crystal  symmetry  theory  volume [Å^3/atom]  observed
δ-NNb  -  MS2  10.6  volume 10.47 Å³/atom (diffraction)
BLi₂Pt₃  P4₃32  vdW-DF-cx  13.0  volume 12.84 Å³/atom (diffraction)
B19 TiPd  Pmma  LAK  16.3  TiPd (Pm-3m): volume 16.08 Å³/atom (diffraction)
Cd₃Cs₂Te₄  Ibam  HSE06+D3  36.2  volume 37.08 Å³/atom (diffraction)